DFT results

[HSE] orthorhombic Ge3C(010) surface (Imm2), 11.8 Å film (remark: doubtful): work function φ = 4.7 eV
[GGA-PBEsol] tetragonal Ni2AuZn (I-4m2): ΔE_f = -0.1 eV atom⁻¹
[HSE] hexagonal Zr2Fe3Ni (P6_3/mmc), neutral vacancy on the Ni sublattice (V_Ni), 36-atom cell (remark: doubtful: the run may have ended in a false, metastable or unconverged electronic or spin state): density of states within about 0.4 eV of the Fermi energy = 0.580 states/eV per atom, spin polarization near the Fermi level = 5.08 %, net magnetic moment of the simulation cell (spin only) = 1.028 μ_B, maximum site-projected spin moment = 2.982 μ_B
[WC] trigonal Ca3Pd9B2Sn (P-3m1), Cd incorporated on the Ca sublattice (Cd_Ca) (12-fold site), 1 in 6 (remark: doubtful: it includes the strain energy of another functional's geometry): substitution energy E_sub = 1.3 eV
[v2-sregTM] triclinic ZnHgGe2P2As2 (P1): orientationally averaged effective hole mass (harmonic average) = 0.174 m_e
[PET-OMat-S (machine-learned potential)] monoclinic Al10As5P3Sb2 (Pm): transverse acoustic velocity v_T in polycrystalline form = 2.895 km s⁻¹, Debye temperature (elastic) = 360.0 K
[HSE] cubic ZrAg2Sn (Fm-3m): calculated energy band gap = 0.0 eV
[GGA-PBEsol] cubic ScTiIrCo (F-43m), W incorporated on the Ti sublattice (W_Ti), 1 in 8: lattice parameter a = 6.170 angstrom, average distance from the impurity site to the 8 nearest atoms = 2.653 angstrom, lattice volume change on a per-atom basis = 0.229 %
[HSE] PbSnO3 (R-3), (11-20) surface, 10.9 Å film: calculated energy band gap = 4.2 eV [experimental value: bulk PbSnO3 (Fd-3m): band gap 2.8 eV (powder, UV-vis diffuse reflectance)]
[HSE] NbMoCN (P-6m2), neutral C-on-N antisite, 32-atom cell: density of states within about 0.4 eV of the Fermi energy = 0.305 states/eV per atom
[r2SCAN+D3(BJ)-ATM] tetragonal Nb2TiMoC4(100) surface (I-4m2), 6.6 Å film: calculated energy band gap = 0.0 eV
[HSE] AgAlO2 (P63/mmc), Li substituting for Ag, 1 in 8: lattice parameter a = 2.884 angstrom, lattice constant c = 12.09 angstrom, average distance from the impurity site to the 2 nearest atoms = 1.977 angstrom, lattice volume change on a per-atom basis = -1.317 %
[r²SCAN] Co2Ni3Al2 (C2/m), (100) surface, 3.7 Å film: work function φ = 4.2 eV
[r²SCAN] cubic V15Pt (Pm-3m), neutral Pt-on-vanadium antisite defect (Pt_V) (site 1 of 4), 32-atom cell: density of states within about 0.4 eV of the Fermi energy = 1.174 states/eV per atom
[GGA-PBEsol] Ga2Al3BSb5As (Cm): formation energy referenced to the Cm phases of Ga2Al3BAs6 and Ga2Al3BSb6 = 9.618 meV per atom
[LDA] monoclinic Ag2Te2Se(001) surface (C2/m), 17.1 Å film (remark: doubtful: it includes the strain energy of another functional's geometry): surface energy σ = 0.6 J m⁻²
[HSE03] orthorhombic Nb2Sn3(001) surface (Cmce), 10.6 Å film (remark: doubtful: it includes the strain energy of another functional's geometry): surface energy σ = 1.5 J m⁻²
[LDA] TiSi7C8 (Cm), neutral Si vacancy (site 2 of 7), 32-atom cell (remark: doubtful: the cell, or its vacuum, may be too small for this result): calculated largest gap near E_F = 1.016 eV, calculated gap between the highest occupied and lowest unoccupied levels = 1.016 eV
[LDA] r-BN (R3m), neutral H interstitial (H_i), 50-atom cell (remark: doubtful): net magnetic moment of the simulation cell (spin only) = 0.000 μ_B, maximum site-projected spin moment = 0.000 μ_B
[HSE] Pt2BiSb (P-6m2), neutral O interstitial, 32-atom cell, from the pure elements (remark: doubtful: it includes the strain energy of another functional's geometry): formation energy = 0.3 eV
[GAM] trigonal Ba3ZrFe2O9 (P-3m1), S incorporated on the O sublattice (S_O) (next to 2 Fe), 3.7% S (remark: doubtful: the cells may differ in a second way, such as a distortion that only some of them made, so their differences needn't come from the stated change): maximum site-projected spin moment = 3.561 μ_B
[r²SCAN] ZrCo2Zn (Fm-3m), neutral Co-on-Zr antisite, 32-atom cell, from the pure elements: formation energy = 1.4 eV
[GGA-PBEsol] tetragonal MnNi2Zn (I4/mmm): atomic volume = 11 Å³/atom
[GGA-PBEsol] rhombohedral NbAu2Ag(11-20) surface (R3m), 8.7 Å film: surface energy σ = 1.5 J m⁻²